{"compound": "CaAg6Ge2", "space_group": "P4/mmm", "method": "MACE-MPA-0 (machine-learned potential)", "remark": "without LO-TO splitting", "highest-frequency Γ mode without LO–TO splitting [cm-1]": 224}
{"compound": "HfMgTi2As2", "space_group": "I4mm", "method": "PBEsol", "remark": "without LO-TO splitting", "highest-frequency Γ mode without LO–TO splitting [cm-1]": 300}
{"compound": "C9H7As3", "space_group": "P-1", "system": "2 GPa", "method": "rVV10", "remark": "without LO-TO splitting", "highest-frequency Γ mode without LO–TO splitting [cm-1]": 3133}
{"compound": "cinnabar-type HgSe", "space_group": "P3221", "system": "at 2 GPa", "method": "rev-vdW-DF2", "remark": "without LO-TO splitting", "highest-frequency Γ mode without LO–TO splitting [cm-1]": 203, "experiment": "HgSe (F-43m) at ambient pressure: highest zone-centre phonon 133 cm⁻¹ (90 K, Raman scattering)"}